First-principles data

formula; symmetry; case; method; remark; result; measured
monoclinic InAl3P2As2; Cm; -; HSE06; -; calculated direct band gap 2.480 eV; -
tetragonal HgZn2Te3; I-4m2; -; PBEsol; -; "C13 39.78 GPa; C33 65.26 GPa; C44 27.41 GPa; Poisson's ratio νH in the Hill approximation 0.317; vL (polycrystal) 3.362 km/s; transverse sound velocity vt of the polycrystalline aggregate 1.741 km/s"; -
Pd5Si; Cmcm; Pb substituting for Si, 1 in 6; r2SCAN+rVV10; -; ΔE_sub 2.18 eV; -
α-uranium trioxide; P-3m1; (10-10) surface plane, 9.8 Å thick film; N12-SX; doubtful: the step to a band edge, which was taken from another method's bands, may not hold here; calculated band-gap energy 3.51 eV; UO3 (P-3m1): band gap = 2.26 eV (film, UV-vis spectroscopy)
hexagonal TaIrAl; P-62m; -; HSE06; -; calculated band-gap energy 0.00 eV; -
tetragonal TiMoVO6; P42nm; -; r2SCAN; -; ΔHf -2.61 eV/atom; -
monoclinic CoPtNiAl; Cm; -; PBEsol+DMFT; -; "highest long-lived on-site d-electron moment in the paramagnetic (PM) phase 0.648 μ_B; maximum short-time (τ = 0) d-shell moment 1.522 μ_B"; -
monoclinic Sc6Zr3S2O; C2/m; -; MACE-MPA-0 (machine-learned potential); -; cell volume per atom 20.4 A^3/atom; -
rhombohedral lanthanum lutetium oxide; R-3; -; MACE-MPA-0 (machine-learned potential); -; cell volume per atom 15.5 A^3/atom; -
rhombohedral Nb2Zn3Ga; R-3m; Hf at the Nb position, 1 out of 8; rVV10; -; ΔE_sub -0.19 eV; -
cubic MgYAu2; Fm-3m; -; HSE06; -; density of states N(E) averaged over approximately EF ± 0.4 eV 0.461 states/eV per atom; -
TiGeO4; I-4m2; (100) surface, 5.6 Å film; HSE06; -; electron affinity 4.00 eV; -
Sc2Pt2Ga3Al; Cm; (010) surface, 4.2 Å film; PBEsol; -; work function 4.35 eV; -
rhombohedral SnGe2Si4; R3m; neutral Si vacancy (site 2 of 8), relative to the pure elements, supercell of 42 atoms; r2SCAN+SOC; doubtful: it includes the strain energy of another functional's geometry; E_f 1.41 eV; -
HfIr3B4; P-3; neutral Hf vacancy, 48-atom cell, from the pure elements; PET-OMat-S (machine-learned potential); -; E_f 3.24 eV; -
trigonal In4P3As; P3m1; (11-20) surface plane, 10.5 Å thick film; HISS; -; electron affinity 3.71 eV; -
monoclinic Sn3GeSi10; Cm; -; r2SCAN+SOC; -; density of states N(E) averaged over approximately EF ± 0.4 eV 0.083 states/eV per atom; -
tetragonal AgCuZnGeTe4; I-4; -; PBEsol; -; "C33 67.89 GPa; C44 27.29 GPa; Poisson's ratio νH in the Hill approximation 0.336"; -
orthorhombic La2Ni2Ga; Cmmm; neutral Ni-on-Ga antisite defect, relative to the pure elements, supercell of 30 atoms; SOGGA; doubtful: it includes the strain energy of another functional's geometry; E_f 1.45 eV; -
trigonal KMnSbI6; P312; -; LDA; doubtful; hole effective mass mh* harmonically averaged over directions 2.087 m₀; -
Ag2CdGeSe3Te; Cm; (010) surface, 4.2 Å film; HSE06; -; "average nearest-neighbor distance 2.411 Å; separation of the film's two opposite outermost atomic planes 4.140 Å; smallest interatomic separation 2.259 Å"; -
Ba2SrFeSn2O9; P3m1; -; HSE06; -; "density of states N(E) averaged over approximately EF ± 0.4 eV 0.077 states/eV per atom; spin polarization near the Fermi level 99.34 %; largest atomic spin magnetic moment 3.763 μ_B"; -
IrO2; P42/mnm; Zn substituting for Ir, 1 in 8; PBEsol; -; ΔE_sub -0.86 eV; -
Ag8Cu; P-31m; -; BEEF-vdW; -; density of states N(E) averaged over approximately EF ± 0.2 eV 0.241 states/eV per atom; -
rhombohedral SrIrCuZn; R3m; (11-20) surface plane, 4.3 Å thick film; optB88-vdW; -; work function 3.93 eV; -
tetragonal Sc2Rh5CuB2; P4/mbm; C at the B position, 1 out of 8; PBEsol; -; ΔE_sub 1.71 eV; -
Ga2BN2P; Imm2; -; HSE06; -; calculated band-gap energy 2.12 eV; -
orthorhombic Sr3Pd4Sb4; Pmmm; neutral Pd-on-Sb antisite defect (10-fold site), periodic cell with 33 atoms; rev-vdW-DF2; -; density of states N(E) averaged over approximately EF ± 0.4 eV 0.381 states/eV per atom; -
cubic LiGaSi; F-43m; (110) surface plane, 16.4 Å thick film; PBEsol; -; E_surf 0.90 J/m2; -
tetragonal Sr2Zr2Sb2OF2; I4/mmm; neutral Sr vacancy, relative to the pure elements, supercell of 36 atoms; PBEsol; -; E_f 3.77 eV; -
orthorhombic Hf3CSb; Cmcm; (100) surface plane, 7.0 Å thick film; rev-vdW-DF2; -; calculated band-gap energy 0.00 eV; -
Al6P3AsSb2; Pm; neutral O interstitial, 24-atom cell; r2SCAN; -; largest displacement magnitude among host-lattice atoms 0.422 Å; -